DFT results

Formula, Symmetry, Case, Theory, Remark, Magnetic moment [μB/atom], experiment
fct FePt, -, -, r²SCAN+SOC, -, 1.77, net moment = 1.7 μB/atom
TiCo2Pt, "P4/mmm, tetragonal", -1.5% equibiaxial strain in (001), PBEsol+SOC, -, 0.44, -
MnFe2Pt3, "P2/m, monoclinic", in the unit cell of MnFe2Ni3, optB88-vdW, doubtful, 0.32, -
MnAl2, "P4/mmm, tetragonal", -, LDA, -, 0.30, -
Mn5Si, "Cmmm, orthorhombic", external pressure of 6 GPa, AM05, -, 0.50, -
Cu2InMnSe4, "I-42m, tetragonal", -, r²SCAN+rVV10, -, 0.50, -
Co2Pd3Pt3, "Fmmm, orthorhombic", -, HSE06, -, 0.89, -
ZrTiPbO2, "Cmcm, orthorhombic", -, PBEsol+SOC, -, 0.12, -
MnAu2, "Immm, orthorhombic", -, PBEsol, -, 1.32, "MnAu2 (I4/mmm): saturation moment per atom = 1.16 μB (in a saturating field, field-induced ferromagnetic state, above 20 kOe)"
D019 WCo3, -, -3% equibiaxial strain in (0001), PBEsol+SOC, -, 0.16, -
Ti3Mg2, "R-3m, rhombohedral", -, PBEsol, -, 0.39, -
CrMn2Ga, "Fm-3m, cubic", "+2.4% (001) biaxial strain, out-of-plane dimension fixed", PBEsol, doubtful, 0.25, -